DFT results

NiRu2Si6 [Immm, orthorhombic] was studied in LDA, where its atomic volume equals 13.8 A^3/atom.
HfAl2SrO6 [R32, rhombohedral] was studied in PBEsol, where its m_e* equals 0.64 mₑ.
Within PBE, ordered Ta0.5Nb0.5N [P3m1, trigonal] is found to have an electronic DOS in a window of about ±0.2 eV centered on the Fermi energy of 0.248 states/eV per atom and an average Fermi velocity of 3.251 10⁵ m/s.
Within LAK, V2SrAs2 [P-3m1, trigonal] is found to have an electronic DOS in a window of about ±0.2 eV centered on the Fermi energy of 0.425 states/eV per atom.
BiAgOCl2 [Cmcm, orthorhombic] was studied in rev-vdW-DF2, where its formation energy from the elements equals -0.92 eV atom⁻¹.
Within vdW-DF-cx, ZnS (zinc sulfide) [P63/mmc, hexagonal] is found to have an atomic volume of 16.2 A^3/atom. In the lab, ZnS (10-layer polytype, P63mc) shows a volume of 19.76 Å³/atom (diffraction).
In [I4/mmm] (at 4 GPa) was studied in RPBE, where its atomic volume equals 25.7 A^3/atom. In the lab, In (I4/mmm) at ambient pressure shows a volume of 26.14 Å³/atom (diffraction).
Pd7Fe3Mn2 [Fmmm, orthorhombic] was studied in r²SCAN (remark: not the ground state), where its net spin moment equals 1.72 μ_B/atom.
Within GFN1-xTB (tight binding), C [Fmmm] (+2% uniaxial strain along [100]) is found to have a lowest zone-center optical phonon frequency (negative if imaginary) of 771.3 cm-1.
PbHgSe2 [P3m1] was studied in LDA, where its formation energy from the elements equals -0.19 eV atom⁻¹.
Cu4YLi [F-43m, cubic] (uniaxially strained by -2.25% along [110]) was studied in PBEsol, where its theoretical VBM–CBM gap equals 0.00 eV.
AlInYN3 [P4mm, tetragonal] (12 GPa) was studied in MACE-MPA-0 (machine-learned potential), where its atomic volume equals 11.7 A^3/atom.
Within PBEsol, Al3In2BN6 [Cm, monoclinic] is found to have an atomic volume of 11.1 A^3/atom.
ordered SnS0.5Te0.5 [Cm, monoclinic] was studied in HSE06 (remark: doubtful: the step to a band edge, which was taken from another method's bands, may not hold here), where its theoretical VBM–CBM gap equals 0.00 eV.
Within PBEsol, ReW [Cmmm, orthorhombic] ((100) in-plane biaxial strain of +1%) is found to have a lowest zone-center optical phonon frequency (negative if imaginary) of 90.05 cm-1.
Within PBEsol, BaMg2S3 [Cmcm] is found to have an atomic volume of 25.3 A^3/atom.
ordered TiS1.75Se0.25 [Pm, monoclinic] (at the lattice parameters of Sn4S7Se) was studied in PBE+D3(BJ), where its mean distance to the closest neighbouring atom equals 2.406 Å and its ⟨d_NN⟩ (Ti site, 6-fold coordination) equals 2.509 Å.
Within PBE, ordered Ge0.5Si0.5O2 [P63, hexagonal] (12 GPa) is found to have a theoretical VBM–CBM gap of 4.59 eV.
WReS4 [P-6m2] (at 4 GPa) was studied in rev-vdW-DF2, where its atomic volume equals 16.6 A^3/atom.
Within RPBE, VHfCs2Br6 [P-3m1, trigonal] (remark: doubtful) is found to have an atomic volume of 35.4 A^3/atom.
Within PBEsol, In6Se7 [P21/m] is found to have a formation energy from the elements of -0.48 eV atom⁻¹.
Within LDA, ordered HfSe1.5Te0.5 [P-3m1, trigonal] (remark: doubtful) is found to have an electronic DOS in a window of about ±0.4 eV centered on the Fermi energy of 0.164 states/eV per atom.
wurtzite tin carbide was studied in PBEsol, where its atomic volume equals 16.0 A^3/atom.
Within RPBE, CuIn2 [P-3m1, trigonal] (remark: doubtful: it includes the strain energy of another functional's geometry) is found to have a formation energy from the elements of 0.11 eV atom⁻¹.